TiSnPtS6 in #146, +2.4% biaxial strain in the (0001) plane
functional: SevenNet-0+D3(BJ) (machine-learned potential)
remark: doubtful: it relaxed to a cell whose proportions differ from the given one's by over 8%; without LO-TO splitting
highest-frequency Γ mode without LO–TO splitting: 321 cm^-1

Ca2H2BrI in #99
functional: r²SCAN
remark: doubtful
hole eff. mass (directional harmonic avg.): 0.835 m_0

AgGaSe2 in #156
functional: HISS
calculated band gap Eg: 1.2 eV
measured: AgGaSe2 (I-42d): band gap = 1.83 eV

Ca2HfZrSb4 in P2/m
functional: MS-PBEl
DOS within ~0.2 eV of EF: 0.222 states/eV per atom

Sr2GeSiN4 in I-4
functional: GGA-PBEsol
mean atomic volume: 14 Å3/atom

Mg2Cd5Se7 in #160
functional: HSE
calculated lowest direct bandgap: 1.847 eV

Zr2Ga in #140
functional: r²SCAN
lowest optical phonon frequency at Γ (imaginary shown as negative): 85.91 cm^-1

NaY2AgSe4 in #10
functional: r²SCAN
minimum distance from Ag to its nearest neighbors: 2.944 Å
d_max from Ag to its first coordination shell: 2.979 Å

SrSi2 in #164
functional: PET-OMAD-S (machine-learned potential)
Hill shear modulus: 31.13 GPa
VRH Young's modulus: 78.55 GPa
C11: 116.8 GPa
C12: 48.82 GPa
C13: 34.68 GPa
C33: 59.42 GPa

2H-MoTe2 in #194, -1% uniaxial strain along [1-100]
functional: DFT-LDA
strain energy: 1.010 meV per atom
uniaxial stress (tension positive): -1.329 GPa

AlNbO4 in I41md
functional: r²SCAN
D_calc: 4.940 g/cc
mean nearest-neighbour (NN) spacing: 1.895 Å
a-axis length: 6.463 Å
lattice parameter c: 5.918 Å
smallest separation between any aluminum atom and another atom: 1.873 Å

Ta5C2Ge2Sn in #160
functional: GGA-PBEsol
calculated band gap Eg: 0.0 eV

SrCa4Bi2O2 in #25
functional: r²SCAN
effective mass of electrons: 0.20 m_0

ZnO in #216
functional: r²SCAN
mean atomic volume: 12 Å3/atom
measured: ZnO (P63mc): volume = 11.90 Å³/atom (298 K, diffraction)

CsLiZnF6 in #149
functional: GGA-PBEsol
mean atomic volume: 16 Å3/atom

Ce3SnO8 in #221
functional: r2SCAN+rVV10
remark: doubtful: the cell and its end members may not have kept one structure
CeO2–SnO2 mixing energy (Fm-3m endmembers as reference): 89.24 meV per atom

Mg2OS in I-42d
functional: GGA-PBEsol
highest Γ-point phonon frequency of the simulation cell: 492.3 cm^-1

SnB2O3Cl2 in #157
functional: RS-DDH+SOC
calculated lowest direct bandgap: 4.988 eV

Hf2S in #194, +2.4% uniaxial strain along [11-20]
functional: optPBE-vdW
remark: without LO-TO splitting
highest-frequency Γ mode without LO–TO splitting: 303 cm^-1

LiCd2InS4 in I-42m
functional: HISS
bulk modulus B: 51 GPa

Rb2NaInF6 in I4/m, +3.6% biaxial strain in the (110) plane
functional: GGA-PBEsol
lowest optical phonon frequency at Γ (imaginary shown as negative): 30.78 cm^-1
average high-frequency dielectric constant: 2.151
n_avg (long-wavelength limit, mean over directions): 1.467

LiAgGa2Se4 in #82
functional: DFT-LDA
mean atomic volume: 23 Å3/atom

TaIr in P4/mmm, +1.5% uniaxial strain along [100]
functional: r²SCAN
remark: without LO-TO splitting
highest-frequency Γ mode without LO–TO splitting: 173 cm^-1

K2AgF5 in P4/mmm
functional: DFT-LDA
DOS within ~0.4 eV of EF: 0.396 states/eV per atom
Hill shear modulus: 9.00 GPa
VRH Young's modulus: 24.71 GPa
C11: 53.31 GPa
C12: 11.52 GPa
C13: 20.16 GPa